First-principles data

Ca<sub>2</sub>SnSb (Amm2) was studied in PBEsol, where its cell length a equals 4.222 angstrom, its b equals 4.703 angstrom, its cell parameter along the c axis equals 11.65 angstrom, its mass per unit volume equals 4.604 g/cm3, its mean NN distance equals 3.098 angstrom and its shortest Ca–neighbor distance in the first coordination shell equals 3.175 angstrom.
Within PBEsol+D3, kyanite (Al<sub>2</sub>SiO<sub>5</sub>) (P-1) (at a pressure of 1.5 GPa) is found to have a calculated band-gap energy of 5.71 eV. Measurements on Al2SiO5 (kyanite, P-1) at ambient pressure find a band gap of 9.4 eV (300 K, normal-incidence specular reflectance).
W<sub>4</sub>Mo (Fmmm) ((100) biaxial strain, ε = -0.5%) was studied in PBE, where its first-shell W bond distance (max.) equals 2.757 angstrom and its out-of-plane strain ε<sub>⊥</sub> for the (100) orientation equals 0.425 %.
HfReS<sub>2</sub>Te<sub>2</sub> (Imm2) ((001) biaxial strain, ε = +2%) was studied in PBE, where its cell length a equals 7.030 angstrom, its b equals 8.320 angstrom, its cell parameter along the c axis equals 10.45 angstrom, its mass per unit volume equals 7.433 g/cm3, its mean NN distance equals 2.550 angstrom and its shortest Hf–neighbor distance in the first coordination shell equals 2.439 angstrom.
Within r²SCAN, MnAu (Pm-3m) (under uniaxial strain of +1% in the [001] direction, other dimensions fixed) is found to have a D(E) averaged from about 0.4 eV below to about 0.4 eV above E<sub>F</sub> of 0.375 states/eV per atom and a maximum local spin moment of 4.176 μ_B. As measured, unstrained MnAu (phase not stated) has an ordered moment of 4.6 μB (for Mn, neutron diffraction).
Within RPBE, CsBa<sub>2</sub>PBr<sub>2</sub> (P-6m2) is found to have a calculated band-gap energy of 1.39 eV.
Ru<sub>3</sub>RhCo<sub>2</sub>Al<sub>6</sub> (Cmmm) was studied in r²SCAN, where its formation energy from the elements equals -0.77 eV atom⁻¹.
Hf<sub>2</sub>SnPtS<sub>8</sub> (P2/m) ([100] axis strained uniaxially by -1.6%) was studied in revPBE, where its conduction-band effective mass equals 0.48 m_0.
Within rSCAN, Au<sub>4</sub>InBi (P-6m2) (at a pressure of 8 GPa) is found to have an average volume per atom of 19.4 Å³/atom.
InGaO3 (R-3) (+2.4% biaxial strain in the (0001) plane, other dimensions held) was studied in PBE, where its conduction-band effective mass equals 0.16 m_0.
Within PBE, Pb₄SSeTe₂ (#69) is found to have a hole effective mass (harmonic mean over directions) of 0.125 m_0 and an energy relative to the Pmm2 ordering of -1.427 meV/atom.
Within PBE, Mg<sub>7</sub>ZnO<sub>8</sub> (P2/m) ((010) biaxial strain, ε = -3%) is found to have a static relative permittivity of 10.8.
A sheet of Cd2SnBr6 was studied in PBE, where its E<sub>vac</sub> − E<sub>CBM</sub> equals 3.85 eV.
Y<sub>2</sub>Sc<sub>5</sub>InN<sub>8</sub> (Cmmm) (shear strain of +1.5% between the [010] and [001] directions) was studied in PBEsol, where its strain-induced change in total energy equals 1.189 meV/atom and its tangential stress equals 2.084 GPa.
Within PET-MAD-S 1.6 (machine-learned potential), CdHgSeTe (R3m) (+3% equibiaxial strain in (0001), other strain components zero) (remark: without LO-TO splitting) is found to have a highest-frequency Γ mode without LO–TO splitting of 147 1/cm.
Pb3SO6 (P21/m) was studied in rev-vdW-DF2, where its average volume per atom equals 16.5 Å³/atom. In the lab, it shows a volume of 16.23 Å³/atom (diffraction).
ZrPtGe (F-43m) was studied in PET-MAD-S 1.6+D3(BJ) (machine-learned potential), where its Hill shear modulus equals 54.80 GPa, its Young's modulus E in the Hill approximation equals 146.6 GPa, its elastic constant C<sub>11</sub> equals 203.5 GPa, its elastic constant C<sub>12</sub> equals 123.2 GPa, its elastic constant C<sub>44</sub> equals 67.53 GPa and its Poisson's ratio ν<sub>H</sub> in the Hill approximation equals 0.337.
Cu2TaNbO6 (R3) was studied in MACE-MPA-0 (machine-learned potential), where its lowest optical phonon frequency at Γ (imaginary shown as negative) equals -40.71 1/cm.
Within PBE, HgPSe<sub>2</sub> (R-3m) (at a pressure of 1 GPa) is found to have an average volume per atom of 22.0 Å³/atom.
ZrSiC<sub>2</sub> (P6<sub>3</sub>mc) was studied in PBEsol, where its calculated E<sub>g</sub> (direct) equals 0.630 eV.
Sc<sub>2</sub>Ge<sub>2</sub>Te<sub>5</sub> (P-3m1) was studied in rVV10, where its bulk modulus K equals 36 GPa.
TiMoN<sub>2</sub> (P6<sub>3</sub>/mmc) ((0001) biaxial strain, ε = -3%) was studied in PBE, where its cell length a equals 2.776 angstrom, its cell parameter along the c axis equals 11.31 angstrom, its mass per unit volume equals 7.558 g/cm3, its mean NN distance equals 2.127 angstrom, its shortest N–neighbor distance in the first coordination shell equals 2.116 angstrom and its first-shell N bond distance (max.) equals 2.159 angstrom.
Ga<sub>4</sub>Sb<sub>3</sub>Bi (P-4m2) was studied in PBE+D4, where its formation energy from the elements equals -0.05 eV atom⁻¹.
Within MACE-MPA-0 (machine-learned potential), Y<sub>3</sub>AlO<sub>6</sub> (Cm) is found to have a lowest optical phonon frequency at Γ (imaginary shown as negative) of 78.02 1/cm.